Calculated properties

Task: estimate the PBE0 result for tetragonal strontium titanate (space group I4/mcm, #140) (-3% biaxial strain in the (001) plane, other dimensions held).
Answer: calculated band gap 4.35 eV
Experiment gives unstrained SrTiO3 (perovskite, I4/mcm) a band gap of 3.22 eV (single crystal, 8 K, photoluminescence).

Task: estimate the DFT-PBE result for Cl$_3$F$_3$Lu$_2$ (space group P$\bar{6}$m2, #187).
Answer: calculated band gap 4.43 eV